## InSn (Cmme), pressure: 1.5 GPa
PBE results
calculated energy gap: 0.00 eV
experiment: InSn (phase not stated) at ambient pressure: band gap 0 eV (a metal, no gap)

## LiOH (P4/nmm)
r2SCAN+D3(BJ) results
calculated energy gap: 5.04 eV

## CaPbTi2O6 (Pmm2)
GW (G₀W₀@PBE) results
calculated energy gap: 4.11 eV

## double perovskite Ba2ScTaO6 (Fm-3m)
LDA results
calculated energy gap: 2.93 eV
experiment: band gap 4.66 eV (powder, diffuse reflectance)

## AlPS2Te2 (C2), biaxial ε_∥ = +3%, (001) plane
PBE+D3(BJ) results
calculated energy gap: 0.47 eV

## AlOCl (Pmmn), -1% uniaxial deformation along [100]
PBE+D2 results
calculated energy gap: 5.87 eV

## Ba3SrTa2O9 (P63/mmc)
AM05 results
calculated energy gap: 3.81 eV

## B2 KBr, constrained to the TlBr lattice
GW (G₀W₀@PBE) results
calculated energy gap: 6.26 eV
experiment: unstrained KBr (Fm-3m): band gap 7.5 eV

## C3Si (P-4m2), biaxial ε_∥ = +1%, (001) plane
HSE06 results
calculated energy gap: 2.42 eV

## antifluorite K2O, -0.8% uniaxial deformation along [111]
AM05 results
calculated energy gap: 2.04 eV

## willemite-II Si3N4
HSE06@PBE results
calculated energy gap: 5.50 eV
experiment: Si3N4 (amorphous): band gap 5.0 eV (approximate value)

## Sr2PdO3 (Immm)
r²SCAN results
calculated energy gap: 0.53 eV